NaCl-type scandium monoselenide
functional: LDA+SOC
volume: 19.0 Å³ per atom
observed: volume 20.09 Å³/atom (diffraction)

ordered WS0.75Se1.25 [P3m1], P3m1 order with 30% unlike pairs
functional: PET-OMAD-S+D3(BJ) (machine-learned potential)
volume: 17.9 Å³ per atom